formula  space group  case  functional  volume [Å³ per atom]  measured
Cs2ZnF5  P4/mmm, #123  -1% equibiaxial strain in (001)  LDA  18.6  -
SrCa2LaRh  P4/mmm, #123  -  HSE  37.5  -
double perovskite Sr2AlTaO6  Fm-3m, #225  +3% equibiaxial strain in (110)  optB88-vdW  12.5  -
Cu2MnSiSe4  I-42m  -  SevenNet-0 (machine-learned potential)  22.1  -
Ga2Al2As3Sb  Cmm2  -  r²SCAN  24.3  -
ordered Sr0.75Ca0.25Se2  P2, #3  +2.4% strain applied along the [001] axis  PET-MAD-S 1.6+D3(BJ) (machine-learned potential)  28.0  -
ordered Sn0.5Ge0.2Si0.3  Imm2, #44  -2.4% equibiaxial strain in (100)  GFN1-xTB (tight binding)  27.1  -
PbFe2I6  C2/m, #12  -  rVV10  36.0  -
VMnZn  I4mm, #107  -  r²SCAN  12.4  -
ScZrSnC  P-3m1, #164  -  HSE  18.0  -
TaIr2Cu  I4/mmm, #139  -  HSE  14.4  -
CaTlSeBr  R3m, #160  -  r2SCAN+rVV10  30.8  -
SnTi2Se6  C2/m, #12  -  LDA  22.3  -
Y2C electride  R-3m  -1.6% biaxial strain in the (0001) plane  PET-OMAD-S (machine-learned potential)  21.7  unstrained Y2C (R-3m): volume = 22.71 Å³/atom (diffraction)
Rb2Ra2S2O  Cm, #8  -  r²SCAN  38.6  -
CaRhSi  P4/nmm, #129  -  r²SCAN  19.5  -